First-principles data

Experimentally, SrRuO3 (orthorhombic distorted perovskite (GdFeO3 type), Pnma) has a saturation moment per atom of 0.28 μB (high-field magnetization). DFT (PBEsol) predicts that cubic monostrontium ruthenate has a magnetic moment of 0.27 μB per atom. LAK predicts that Sb2TiFeO6 in Pmm2, no. 25 (remark: not the ground state) has a magnetic moment of 0.40 μB per atom.